{"compound": "tetragonal Cr3Re", "space_group": "P4/mmm", "method": "rSCAN", "density of states within about 0.2 eV of the Fermi level [states/eV per atom]": 1.003, "mean Fermi velocity [10⁵ m/s]": 3.788}
{"compound": "rocksalt CsCl", "system": "-0.5% [111] uniaxial strain", "method": "PBEsol", "lattice constant a [Å]": 6.898, "density [g/cm³]": 3.408, "mean distance to the nearest neighbour [Å]": 3.449, "shortest distance from Cs to its first shell of neighbours [Å]": 3.449, "longest distance from Cs to its first shell of neighbours [Å]": 3.449, "mean transverse strain [%]": 0.192, "lab value": "unstrained CsCl (halite type, Fm-3m): density = 3.23 g/cm³ (high-temperature phase); unstrained CsCl (rock-salt, Fm-3m): a = 7.034 Å"}
{"compound": "Cu2GaAlO4", "space_group": "C2/m", "system": "-1% biaxial strain in the (001) plane", "method": "PBE", "remark": "doubtful", "mean in-plane stress, positive in tension [GPa]": -3.709}
{"compound": "merenskyite (PdTe2)", "system": "+2% axial strain along [1-100] at fixed cross-section", "method": "MACE-MPA-0 (machine-learned potential)", "energy relative to the unstrained cell [meV/atom]": 2.710, "uniaxial stress, positive in tension [GPa]": 1.688}
{"compound": "rhombohedral PbMgSSe", "space_group": "R3m", "system": "pressurized to 4 GPa", "method": "PBE", "change in volume [%]": -8.392}
{"compound": "2H-SnS2", "system": "+1.6% (0001) biaxial strain, out-of-plane dimension fixed", "method": "PBE+D3(BJ)", "energy relative to the unstrained cell [meV/atom]": 5.294, "mean in-plane stress, positive in tension [GPa]": 2.362}
{"compound": "monoclinic Ti4NbN5", "space_group": "C2/m", "system": "(010) biaxial strain, ε = +1%", "method": "PBEsol", "volume [Å³/atom]": 10}
{"compound": "cubic NiZn4", "space_group": "Im-3m", "method": "PET-OMat-S (machine-learned potential)", "shear modulus (Hill average) [GPa]": 35.95, "Young's modulus (Hill average) [GPa]": 91.83, "elastic constant C11 [GPa]": 103.1, "elastic constant C12 [GPa]": 51.43, "elastic constant C44 [GPa]": 44.86, "Poisson's ratio (Hill average)": 0.277}
{"compound": "fluorite-type PtSn2", "method": "PBEsol", "density of states within about 0.2 eV of the Fermi level [states/eV per atom]": 0.347, "shear modulus (Hill average) [GPa]": 27.09, "Young's modulus (Hill average) [GPa]": 74.90, "elastic constant C11 [GPa]": 150.3, "elastic constant C12 [GPa]": 84.10, "elastic constant C44 [GPa]": 23.70}
{"compound": "monoclinic FeCo2NiB4", "space_group": "Pm", "system": "(010) biaxial strain, ε = +1%", "method": "LDA", "longest distance from Co to its first shell of neighbours [Å]": 2.127, "strain normal to the (010) plane [%]": -0.967}
{"compound": "monoclinic Hf2ZrTiN4", "space_group": "P2/m", "system": "(100) biaxial strain, ε = +2%", "method": "revPBE", "density of states within about 0.2 eV of the Fermi level [states/eV per atom]": 0.360}
{"compound": "hexagonal TaAs", "space_group": "P-6m2", "method": "MS2", "density of states within about 0.2 eV of the Fermi level [states/eV per atom]": 0.139}
{"compound": "rutile MgF2", "method": "PBEsol", "bulk modulus [GPa]": 98, "lab value": "bulk modulus = 101.32 GPa (tetragonal)"}
{"compound": "hexagonal LaCrGe3", "space_group": "P63/mmc", "system": "+1.5% [11-20] uniaxial strain", "method": "PBEsol", "magnetic moment [μB/atom]": 0.3, "lab value": "unstrained LaCrGe3 (hexagonal, P63/mmc): saturation moment per atom = 0.25 μB"}
{"compound": "TiRh3", "space_group": "Pm-3m", "method": "RPBE", "density of states within about 0.2 eV of the Fermi level [states/eV per atom]": 0.962, "mean Fermi velocity [10⁵ m/s]": 3.856}
{"compound": "trigonal PtCu", "space_group": "P3m1", "system": "(0001) biaxial strain, ε = +0.75%", "method": "CHGNet 0.3.0 (machine-learned potential)", "volume [Å³/atom]": 14}